Calculated properties

HSE06@PBE run on Hf₂ZrS₂Se₄ (Cm), isolated sheet, 1 layer finished: theoretical band gap = 1.43 eV
DFT-PBE run on (001) η-AuSn₄ surface (Ccce), 13.0 Å film finished: density of states within about 0.2 eV of the Fermi level = 0.549 states/eV per atom
DFT-PBEsol run on MoSTe, Br substituting for Te in a sheet, 1 in 12 finished: substitution energy = 0.42 eV
DFT-PBEsol run on CoCu4 (C2/m), (100) surface, 3.6 Å film finished: density of states within about 0.2 eV of the Fermi level = 0.851 states/eV per atom, spin polarisation near the Fermi level = -61.93 %, largest spin moment on one atom = 1.793 μB
DFT-PBE run on ordered Hf₀.₅Ti₀.₅C (R3̄m), neutral carbon vacancy defect, 28-atom cell finished: mean outward shift of the defect site's first shell of neighbours = 0.095 Å, largest shift of a host atom = 0.136 Å
DFT-PBEsol run on (110) rutile germanium dioxide surface, 12.5 Å film finished: mean distance to the nearest neighbour = 1.849 Å, distance between the film's outermost nuclei = 12.01 Å, shortest distance between two atoms = 1.800 Å
LAK run on WSSe (R3m), isolated sheet, 3 layers finished: theoretical smallest direct gap = 0.727 eV; vs observed: WSSe (alloy, P63/mmc): optical gap 1.77 eV (1 layer, micro-photoluminescence peak)
MACE-MPA-0 (machine-learned potential) run on cubic strontium stannate (Pm3̄m) finished: highest zone-centre vibration of the computed cell = 773.9 cm⁻¹
DFT-PBE run on titanium aluminide, (110)-oriented film, about 8 Å thick ({100} on the underlying cubic axes), with Pt for the outermost Al finished: net moment = 0.25 μB/atom
DFT-PBEsol run on ordered MnS₀.₅Se₀.₅ (C2/m), substitutional bromine impurity at the selenium site, under +3.6% of biaxial strain in the (11-20) plane ({110} on the underlying cubic axes), 1 in 9 (remark: not the ground state) finished: density of states within about 0.4 eV of the Fermi level = 0.589 states/eV per atom, spin polarisation near the Fermi level = -15.44 %, net spin moment of the cell = 78.55 μB, largest spin moment on one atom = 3.903 μB
SevenNet-0 (machine-learned potential) run on ordered Ga₀.₈Al₀.₂As (I4̄), neutral arsenic vacancy defect (next to 4 Ga), 40-atom cell, from the pure elements finished: defect formation energy = 2.61 eV
DFT-PBE run on (110) B2 CoFe surface (Pm3̄m), 4.0 Å film finished: density of states within about 0.2 eV of the Fermi level = 0.762 states/eV per atom, spin polarisation near the Fermi level = -55.60 %, largest spin moment on one atom = 2.785 μB
PW91 run on rock-salt lanthanum monosulfide finished: density of states within about 0.4 eV of the Fermi level = 0.565 states/eV per atom
LAK run on ordered Ta₀.₆Nb₀.₄N (Amm2) finished: density of states within about 0.4 eV of the Fermi level = 0.044 states/eV per atom
DFT (LDA) run on Zr₂HfTiO₈ (P1) finished: energy of mixing from ZrTiO4 and ZrHfO4 in the Pc structure = 11.95 meV/atom
DFT (LDA) run on (001) AgAl₅ surface (P2/m), 6.9 Å film finished: mean distance to the nearest neighbour = 2.810 Å, distance between the film's outermost nuclei = 4.676 Å, shortest distance between two atoms = 2.805 Å
PBE+D3(BJ) run on 1T-hafnium disulfide (P3̄m1) finished: volume = 21.7 Å³/atom
r2SCAN+D3(BJ)-ATM run on Al4P2AsSb (R3m), Se substituting for Sb, 1 in 4 (remark: doubtful) finished: net spin moment of the cell = 0.234 μB, largest spin moment on one atom = 0.015 μB
DFT-PBEsol run on Ge2TeSe (R3m) (remark: doubtful) finished: hole mass (harmonic mean over directions) = 0.098 m_e
DFT-r2SCAN run on ReSTe (I4̄m2), neutral tellurium vacancy defect, 24-atom cell (remark: doubtful) finished: net spin moment of the cell = 0.445 μB, largest spin moment on one atom = 0.333 μB
DFT-PBE run on Sc5InN6 (C2/m) finished: volume = 11.8 Å³/atom
DFT-PBEsol run on indium arsenide, (110)-oriented film, about 9 Å thick, with Sb for the outermost As finished: electron affinity = 3.87 eV
HSE06@PBE run on CdZn2Te3 (P3m1), neutral Zn-on-Cd antisite, 24-atom cell finished: theoretical widest gap near the Fermi level = 1.647 eV, theoretical gap between filled and empty levels = 1.647 eV
PBE+D3(BJ) run on lead tetrafluoride (I4/mmm), isolated sheet, 2 layers (remark: doubtful) finished: hole mass (harmonic mean over directions) = 5.549 m_e
HSE06@PBE run on SnGeTe2 (Cm), (010) surface, 4.3 Å film finished: electron affinity = 3.63 eV
DFT-PBE run on ordered W₀.₅Mo₀.₅Ru₃ (P6̄m2), neutral ruthenium vacancy defect (site 1 of 2), 24-atom cell finished: mean outward shift of the defect site's first shell of neighbours = -0.013 Å, largest shift of a host atom = 0.045 Å
r2SCAN+D3(BJ)-ATM run on (112̄0) mercury surface (P6₃/mmc), 6.5 Å film finished: electron affinity = 4.39 eV
DFT-PBE run on 2H-LiNbS₂ finished: theoretical widest gap near the Fermi level = 0.698 eV, theoretical gap between filled and empty levels = 0.698 eV
DFT-r2SCAN run on InGa₂AsSb₂ (P3m1), substitutional tellurium impurity at the antimony site (next to 1 Ga and 3 In), 1 in 8 finished: density of states within about 0.4 eV of the Fermi level = 0.114 states/eV per atom
PET-OMat-S (machine-learned potential) run on MnCoF₄ (Cmmm) (remark: not the ground state) finished: volume = 12.9 Å³/atom
DFT-PBEsol run on (112̄0) ZnInAlO₄ surface (R3m), 4.9 Å film finished: electron affinity = 4.42 eV
DFT-r2SCAN run on Ti₅NbN₆ (C2/m), neutral niobium-on-titanium antisite (site 1 of 3), 36-atom cell finished: density of states within about 0.4 eV of the Fermi level = 0.409 states/eV per atom